[PBEsol+D3] rhombohedral perovskite AlLaO3: calculated minimum direct band gap = 3.997 eV; vs observed: band gap = 5.6 eV (single crystal, optical measurement)
[DFT (r2SCAN)] HfTiZr2O8 (space group I-42m), -1.5% uniaxial strain along [001]: calculated minimum direct band gap = 3.966 eV
[DFT-PBE] CaO6SrTi2 (space group P4/mmm), keeping the SrCaZr2O6 lattice: calculated minimum direct band gap = 1.651 eV
[HSE06@PBE] InTe (space group P-6m2): calculated minimum direct band gap = 0.722 eV; vs observed: InTe (I4/mcm): band gap = 0.22 eV (polycrystal, optical absorption)